{"formula": "FeB-type NiY", "xc": "SCAN", "density of electronic states g(E) within roughly 0.2 eV on either side of the Fermi level [states/eV per atom]": 0.692}
{"formula": "ordered Sn0.25Si0.75", "sg": "P3m1, #156", "case": "uniaxial strain ε = +1.2% along [1-100]", "xc": "DFT (LDA)", "computed electronic band gap [eV]": 0.0}
{"formula": "Sc5N4P", "sg": "C2/m", "xc": "PET-OMAD-S (machine-learned potential)", "volume [A^3/atom]": 12}
{"formula": "TiNb2TaC4", "sg": "P2/m", "case": "+0.8% biaxial strain in the (010) plane", "xc": "DFT-r2SCAN", "density of electronic states g(E) within roughly 0.2 eV on either side of the Fermi level [states/eV per atom]": 0.333, "strain-induced change in total energy [meV/atom]": 2.782, "half-trace of the in-plane stress tensor (compression negative) [GPa]": 5.088}
{"formula": "AlCoNiPt", "sg": "Pmmm, #47", "case": "uniaxial strain ε = -2% along [001]", "xc": "DFT-PBE", "density of electronic states g(E) within roughly 0.2 eV on either side of the Fermi level [states/eV per atom]": 1.001, "mean Fermi speed [10⁵ m/s]": 2.405, "spin polarization ratio near the Fermi energy [%]": -60.92, "highest spin magnetic moment among all atomic sites [Bohr magnetons]": 1.280}
{"formula": "PbGe3Te4", "sg": "Cmmm", "xc": "DFT-PBE", "theoretical density [g cm⁻³]": 6.645, "mean nearest-neighbor separation [Å]": 3.026, "lattice parameter a [Å]": 8.733, "lattice parameter b [Å]": 12.32, "c-axis length [Å]": 4.345, "average of the 6 shortest interatomic distances from the Pb site [Å]": 3.191}
{"formula": "ferroelectric LiO3Ta", "sg": "R3c, #161", "case": "uniaxial strain ε = +1.5% along [11-20]", "xc": "DFT-PBE", "volume [A^3/atom]": 11, "measured": "unstrained LiO3Ta (R3c): volume = 10.56 Å³/atom (diffraction)"}
{"formula": "AlC2GeHf4", "sg": "P-6m2, #187", "case": "cell parameters taken from Ti4AlGeC2", "xc": "WC", "density of electronic states g(E) within roughly 0.2 eV on either side of the Fermi level [states/eV per atom]": 0.341}
{"formula": "CaClNSr", "sg": "R3m, #160", "case": "(0001) in-plane biaxial strain of +3.6%, no out-of-plane cell relaxation", "xc": "DFT-r2SCAN", "computed direct band gap [eV]": 2.562}
{"formula": "NaCl-type ScSe", "case": "uniaxial strain ε = +2.4% along [111]", "xc": "DFT-PBEsol", "volume [A^3/atom]": 20, "measured": "unstrained ScSe (Fm-3m): volume = 20.09 Å³/atom (diffraction)"}
{"formula": "tetragonal Ru2Si3", "xc": "DFT-PBEsol", "m_h* (harmonic average over directions) [m_e]": 0.383, "measured": "Ru2Si3 (orthorhombic, Pbcn): hole mass = 7.5 m_e (Hall mobility and Seebeck)"}
{"formula": "Co3Ge2SiTi3", "sg": "P-6, #174", "case": "(0001) in-plane biaxial strain of +2%, no out-of-plane cell relaxation", "xc": "SevenNet-0 (machine-learned potential)", "strain-induced change in total energy [meV/atom]": 11.00, "half-trace of the in-plane stress tensor (compression negative) [GPa]": 6.224}
{"formula": "BaAu2PbO4", "sg": "C2/m", "case": "+1.5% biaxial strain in the (001) plane", "xc": "MACE-MPA-0 (machine-learned potential)", "volume [A^3/atom]": 20}
{"formula": "CdH2SnSr", "sg": "P3m1, #156", "xc": "DFT-r2SCAN", "elastic tensor component C44 [GPa]": 27.06}
{"formula": "AlBiGaO6Sc", "sg": "R3, #146", "xc": "DFT-PBE", "lattice parameter a [Å]": 5.350, "c-axis length [Å]": 13.62, "theoretical density [g cm⁻³]": 6.591, "mean nearest-neighbor separation [Å]": 1.997}
{"formula": "HfN3TiZr", "sg": "P3m1, #156", "xc": "DFT-PBE", "computed electronic band gap [eV]": 0.0}